hexagonal close-packed Rh
functional: DFT (PBEsol)
volume: 13.6 Å³/atom
measured: Rh (Fm-3m): volume 13.75 Å³/atom (diffraction)